First-principles data

| Formula | Space group | Case | Theory | Result | experiment |
|---|---|---|---|---|---|
| Hf2Sr3S7 | I4/mmm, no. 139 | - | LAK | directional harmonic mean hole mass ⟨1/m_h*⟩⁻¹ 0.766 mₑ | - |
| Eu2AgAuAs2 | P-6m2 | +3% uniaxial strain along [1-100] | MACE-MPA-0 (machine-learned potential) | energy relative to the unstrained structure 4.736 meV atom⁻¹; applied uniaxial stress (σ > 0 for tension) 2.041 GPa | - |
| LiNbO3-type zinc metastannate | R3c, no. 161 | -0.75% equibiaxial strain in (11-20) | rigid-ion Morse (force field) | energy relative to the unstrained structure 1.348 meV atom⁻¹; mean biaxial stress (tension positive) -2.622 GPa | - |
| FeCaSi2 | Cmcm, no. 63 | at the lattice parameters of CaFeGe2 | GGA-PBEsol | density of states within about 0.2 eV of the Fermi energy 0.814 states/eV per atom; largest local magnetic moment (spin contribution) 1.162 μ_B | - |
| NiPtIr12 | P-1 | - | r²SCAN+rVV10 | density of states within about 0.4 eV of the Fermi energy 1.020 states/eV per atom | - |
| ZnSnSi2O6 | R3, no. 146 | - | TM | directional harmonic mean hole mass ⟨1/m_h*⟩⁻¹ 0.957 mₑ | - |
| In2Ge2O7 | Fd-3m | - | r²SCAN | cell volume per atom 11 A^3/atom | In2Ge2O7 (C2/m): volume 12.54 Å³/atom (diffraction) |
| AlTaHf | P6_3/mmc, no. 194 | - | GGA-PBEsol | compression modulus 153 GPa | - |
| NiIr5 | Amm2, no. 38 | - | GGA-PBEsol | density of states within about 0.2 eV of the Fermi energy 1.339 states/eV per atom | - |
| SrNiCoSn2 | P4/nmm | - | LDA | density of states within about 0.2 eV of the Fermi energy 0.871 states/eV per atom | - |
| BiTh | Imma, no. 74 | - | GGA-PBEsol | enthalpy of formation -0.4 eV atom⁻¹ | - |
| LaCsSTe | R3m, no. 160 | -2.4% equibiaxial strain in (0001) | AM05 | calculated bandgap energy 1.5 eV | - |
| LiBSe2 | I-42d | -1% uniaxial strain along [001] | HSE | energy at which optical absorption first reaches 10 per micrometre 4.755 eV; reflectivity at 589 nm 17.77 %; refractive index n (λ = 589 nm) 2.458; imaginary refractive index (589 nm) 0.000; refractive index n (λ = 193 nm) 3.142; imaginary refractive index (193 nm) 1.789 | - |
| Ag3K2FrSb2 | R-3m, no. 166 | - | HSE | cell volume per atom 34 A^3/atom | - |
| YAB (Al3YB4O12) | - | pressure: 16 GPa | HSE | a-axis length 9.132 Å; unit-cell edge length c 6.945 Å; density 4.023 g/cm³; ⟨d_NN⟩ 1.469 Å; shortest B–X distance (X in the first shell) 1.351 Å; maximum distance from B to its first-shell neighbors 1.362 Å | Al3YB4O12 (huntite type, R32) at ambient pressure: a = 9.295, c = 7.243 Å (single crystal, X-ray diffraction), density 3.72 g/cm³ (single crystal) |
| Sc4SbTe3 | Pmm2, no. 25 | - | GGA-PBEsol | enthalpy of formation -1.2 eV atom⁻¹ | - |